Calculated properties

Within r2SCAN, cubic pyrochlore calcium pyrotantalate (-3% strain applied along the [111] axis) is found to have a volume per atom of 12.7 Å³/atom. In experiments on unstrained Ca2Ta2O7 (Fd-3m), the volume is 12.67 Å³/atom (diffraction).

Pb2AgBr5 (space group #15) was studied in M06-SX, where its calculated minimum vertical band gap equals 3.472 eV.

Within TPSS, Al3N2As (space group #156) is found to have an electronic density of states near the Fermi level (within about 0.2 eV) of 0.183 states/eV per atom.

Within BEEF-vdW, In2HgCu2Se3S2 (space group #8) is found to have a ΔE_f of -0.39 eV/atom.